Q: What does MACE-MPA-0 (machine-learned potential) give for ordered Sn₀.₃₇₅Ge₀.₆₂₅S (space group Cm, monoclinic) (Cm-ordered, unlike-pair fraction 25%)?
A: The E_f is -0.3 eV/atom.

Task: estimate the r2SCAN+D3(BJ) result for InPO (space group C2/m, monoclinic).
Answer: E_f -0.8 eV/atom

Task: estimate the MACE-MPA-0 (machine-learned potential) result for LaMnCoP2 (space group F222).
Answer: E_f -1.0 eV/atom

Task: estimate the HSE06 result for ordered Cs₀.₅K₀.₅GaPb (space group P4mm, tetragonal) (remark: doubtful: it includes the strain energy of another functional's geometry).
Answer: E_f -0.2 eV/atom

Q: What does LDA give for 1T-WSe₂ (remark: doubtful: it includes the strain energy of another functional's geometry)?
A: The E_f is -0.3 eV/atom.
Experiment gives WSe2 (P63/mmc) a formation enthalpy of -185.3 kJ/mol (298 K).

Task: estimate the PBEsol result for GdScCu₄ (space group Pnnm, orthorhombic).
Answer: E_f -0.2 eV/atom

Task: estimate the SevenNet-0 (machine-learned potential) result for ordered Si₀.₅Ge₀.₃Sn₀.₂ (space group Cm, monoclinic).
Answer: E_f 0.0 eV/atom

Task: estimate the MACE-MPA-0 (machine-learned potential) result for AsS (space group P63mc) (remark: doubtful: it includes the strain energy of another functional's geometry).
Answer: E_f 0.4 eV/atom
When AsS (β, realgar) is measured, the formation enthalpy is -31 kJ/mol (298.15 K).

Q: What does optB88-vdW give for Ni3FePt4 (space group P4/mmm) (remark: doubtful: it includes the strain energy of another functional's geometry)?
A: The E_f is -0.1 eV/atom.

Q: What does PET-OMat-S (machine-learned potential) give for V2CrRh5 (space group Cm)?
A: The E_f is -0.3 eV/atom.

Task: estimate the r²SCAN result for wurtzite ZnS (space group P6₃mc, hexagonal).
Answer: E_f -1.0 eV/atom
Experiment gives ZnS (phase not stated) a formation enthalpy of -205 kJ/mol (298 K).

Task: estimate the rev-vdW-DF2 result for In₂BN₂Sb (space group P3m1, trigonal).
Answer: E_f 0.3 eV/atom

Task: estimate the PBEsol result for ordered Cd₀.₅Hg₀.₂₅Zn₀.₂₅S (space group Pm, monoclinic).
Answer: E_f -0.5 eV/atom

Task: estimate the MS0 result for CCl₂F₃I (space group Cmce, orthorhombic) (remark: doubtful: it includes the strain energy of another functional's geometry).
Answer: E_f -0.9 eV/atom

Task: estimate the PBEsol result for Hf4Te3Se5 (space group Pm).
Answer: E_f -1.1 eV/atom

Task: estimate the MACE-MPA-0 (machine-learned potential) result for LaCuO3 (space group R-3c).
Answer: E_f -2.2 eV/atom

Q: What does HSE06 give for CsBiH (space group C2/m)?
A: The E_f is -0.2 eV/atom.

Task: estimate the PET-MAD-S 1.6 (machine-learned potential) result for NbRu₄Al₃ (space group Cmmm, orthorhombic).
Answer: E_f -0.7 eV/atom

Task: estimate the r2SCAN-L result for Nb₃Ir₃Ge₂Si (space group P6̄2m, hexagonal) (remark: doubtful: it includes the strain energy of another functional's geometry).
Answer: E_f -0.5 eV/atom

Task: estimate the r²SCAN result for CrFeCo₄Al₂ (space group R3̄m, rhombohedral).
Answer: E_f -0.3 eV/atom

Task: estimate the BEEF-vdW result for HfTi₂Cr₂N₅ (space group R3̄m, rhombohedral) (remark: not the ground state).
Answer: E_f -1.1 eV/atom

Task: estimate the r²SCAN result for Co₄RhAl₅ (space group P4/mmm, tetragonal).
Answer: E_f -0.7 eV/atom

Q: What does PBEsol give for NaZnBiSb (space group I4/mmm)?
A: The E_f is -0.1 eV/atom.

Q: What does optB88-vdW give for Ti2InTe4 (space group P2/m) (remark: doubtful: it includes the strain energy of another functional's geometry)?
A: The E_f is -0.6 eV/atom.

Task: estimate the rVV10 result for W₃TaS₆Te₂ (space group Imm2, orthorhombic).
Answer: E_f -0.7 eV/atom

Q: What does HSE06 give for AgCuSe₆ (space group C2/m, monoclinic) (remark: doubtful: it includes the strain energy of another functional's geometry)?
A: The E_f is 0.0 eV/atom.

Task: estimate the SevenNet-0 (machine-learned potential) result for SrN (space group C2/m, monoclinic).
Answer: E_f -0.6 eV/atom

Q: What does vdW-DF-cx give for Ag₂Zn₃Al₃ (space group R32, rhombohedral)?
A: The E_f is 0.0 eV/atom.

Task: estimate the WC result for ordered Hf₀.₅Ti₀.₅VN (space group Pm, monoclinic) (remark: doubtful: it includes the strain energy of another functional's geometry).
Answer: E_f -1.1 eV/atom

Task: estimate the HSE06 result for MgMnBr6 (space group P312) (remark: doubtful: it includes the strain energy of another functional's geometry).
Answer: E_f -0.9 eV/atom

Q: What does PET-MAD-S 1.6 (machine-learned potential) give for Cd9Li (space group Pmmm)?
A: The E_f is -0.1 eV/atom.

Task: estimate the PET-OMat-S (machine-learned potential) result for Fe7Pt (space group Pmmm).
Answer: E_f 0.0 eV/atom